When Ag2ClBr (space group Imma, no. 74) is calculated with PET-MAD-S 1.6 (machine-learned potential), the volume is 22.9 Å³/atom.
When rutile-type CaBr2 (space group P42/mnm) is calculated with PBE+D3(BJ), the volume is 33.1 Å³/atom. As measured, CaBr2 (Pnnm) has a volume of 32.74 Å³/atom (diffraction).
When In3GaAlSb5 (space group Cm) is calculated with PET-OMat-S+D3(BJ) (machine-learned potential) (remark: without LO-TO splitting), the highest zone-center phonon is 302 cm-1.
We ran r2SCAN meta-GGA on MnCoLiO3 (space group P-1, no. 2) and found that its magnetic moment is 0.00 μB/atom.
We ran DFT-LDA on Cu5IrWTi3 (space group Amm2, no. 38) (at 8 GPa) and found that its volume is 12.6 Å³/atom.
We ran DFT (PBE) on In2Hf2O7 (space group C2/m) (remark: doubtful: it includes the strain energy of another functional's geometry) and found that its formation energy is -2.44 eV/atom.
We ran PBE+D3(BJ) on SbAsP2 (space group P1, no. 1) (+2.25% shear strain between [010] and [100]) and found that its mean distance to the nearest neighbour is 2.423 Å, its shortest distance from Sb to its first shell of neighbours is 2.569 Å and its longest distance from Sb to its first shell of neighbours is 2.603 Å.
When BeCd3Se4 (space group Cmmm, no. 65) is calculated with DFT (PBEsol), the formation energy is -0.39 eV/atom.